Computed values

Compound, Symmetry, System, Theory, Volume [Å³/atom], measured
NbAl2, Cmmm, -, PBEsol, 15.9, -
Nb3Ru6InGa2, Immm, -, PBEsol, 14.8, -
AgF2H, P63/mmc, -, PBEsol, 13.8, -
ordered Sn0.8Ge0.2Se0.2Te0.8, R3m, -, r²SCAN, 31.0, -
Fr2Ag3Cl5, C2/m, -, PBEsol, 28.5, -
CaYIr4, F-43m, -, r²SCAN, 17.8, -
WAu, Cmme, -, mBEEF, 16.1, -
La3NOSeS, Cm, -, PBEsol, 22.7, -
W4CuAgAl6, C2/m, -, r²SCAN, 14.9, -
Ti5Pt3, P-4m2, -, HSE06, 15.5, -
B1 aluminum nitride, -, -1.2% biaxial strain in the (001) plane, WC, 8.2, unstrained AlN (P63mc): volume = 10.43 Å³/atom (diffraction)
ordered BaSi0.5Ge0.5O3, P2_1, -, MACE-MPA-0 (machine-learned potential), 17.3, -
RuCu2Al2, P3m1, -, AM05, 14.2, -
nickel monoboride, I4_1/amd, -, r²SCAN, 7.9, NiB (Cmcm): volume = 8.02 Å³/atom (diffraction)
CsLiHfF6, P312, -, PBEsol, 18.5, -
Be2Zn3S4Se, I-4m2, -, r²SCAN, 18.0, -
W3Al2Si4, C2, -, r²SCAN, 13.9, -
CdInAlSe3Te, P1, +2.4% uniaxial strain along [100], PBEsol, 28.3, -
SrPdP, P6_3/mmc, -, vdW-DF3-opt2, 21.8, -
ZrCuSn, P6_3/mmc, -, r²SCAN, 18.6, -
ordered Hf0.5Zr1.5Ag, P4mm, -, r2SCAN+SOC, 21.1, -
Zn3TeS2, I212121, +1% biaxial strain in the (001) plane, Stillinger-Weber (force field), 21.6, -
Zr2TiSn, P4/mmm, -, OFR2, 20.4, -
Ti2AuAgAl2, P-6m2, -, EAM (force field), 17.9, -